Simulation summary

Crystal; Space group; Case; Method; Remark; top zone-centre optical mode [cm⁻¹]; experiment
MgAg2GeS4; I-42m; -; PET-OMAD-S (machine-learned potential); without LO-TO splitting; 361; -
SrPd₂SiAs; I4mm, #107; -; SevenNet-0 (machine-learned potential); without LO-TO splitting; 309; -
Ba₃CoN₂O; P4/mmm, #123; -; SevenNet-0 (machine-learned potential); without LO-TO splitting; 793; -
NaLi4NBr2; R-3m; -; MACE-MPA-0 (machine-learned potential); without LO-TO splitting; 669; -
Hf₂VIrO₈; Cmm2, #35; -; PET-OMAD-S (machine-learned potential); without LO-TO splitting; 770; -
SiC₂N₄; Pn3̄m, #224; at a pressure of 3 GPa; r²SCAN; without LO-TO splitting; 2515; -
YPt5Al2; I4/mmm; -; HSE; without LO-TO splitting; 354; -
NaAgF2; P63/mmc; -; PET-MAD-S 1.6 (machine-learned potential); without LO-TO splitting; 382; -
Pb₂Zn₂SeSTe₂; Pm, #6; -; GGA-PBEsol; without LO-TO splitting; 276; -
ZrNbF₆; Fm3̄m, #225; -; GGA-PBEsol; "doubtful: the cells may be in different spin or electronic states, so their differences needn't come from the stated change; without LO-TO splitting"; 517; -
beta-MoGe₂; -; -; HSE12; without LO-TO splitting; 285; -
Pd5Ag3; Cmmm; -; PET-OMAD-S (machine-learned potential); without LO-TO splitting; 211; -
Pd₂Ga₃; P3̄m1, #164; constrained to the Pd₂Al₃ lattice; GGA-PBEsol; without LO-TO splitting; 230; -
B2Al4P5As; P3m1; -; HSE; without LO-TO splitting; 730; -
InBiO₄; Cmmm, #65; -0.75% isotropic strain within the (001) plane; r²SCAN; without LO-TO splitting; 690; -
BaSrCdF6; Imm2; -; GGA-PBEsol; without LO-TO splitting; 350; -
SrPdAuSi₂; I4̄m2, #119; uniaxial strain ε = -2.4% along [110]; GGA-PBEsol; without LO-TO splitting; 355; -
MgTiF₆; Fm3̄m, #225; -; r2SCAN+D3(BJ); without LO-TO splitting; 687; -
alpha-CuInSe₂; -; -; GGA-PBEsol; without LO-TO splitting; 211; highest zone-centre phonon 212 cm⁻¹ (unpolarised far-infrared reflectivity)
Pt₃Ni₂Cd; P4/mmm, #123; -; GGA-PBEsol; without LO-TO splitting; 243; -
Hf₂VIn; P4/mmm, #123; -; HSE; without LO-TO splitting; 216; -
BaBiAsO6; P312; -; MACE-MPA-0 (machine-learned potential); without LO-TO splitting; 598; -
SrNiSeO₆; P312, #149; at a pressure of 6 GPa; r²SCAN; without LO-TO splitting; 750; -
MgTe; R3m, #160; +1% isotropic strain within the (0001) plane; r²SCAN; without LO-TO splitting; 269; -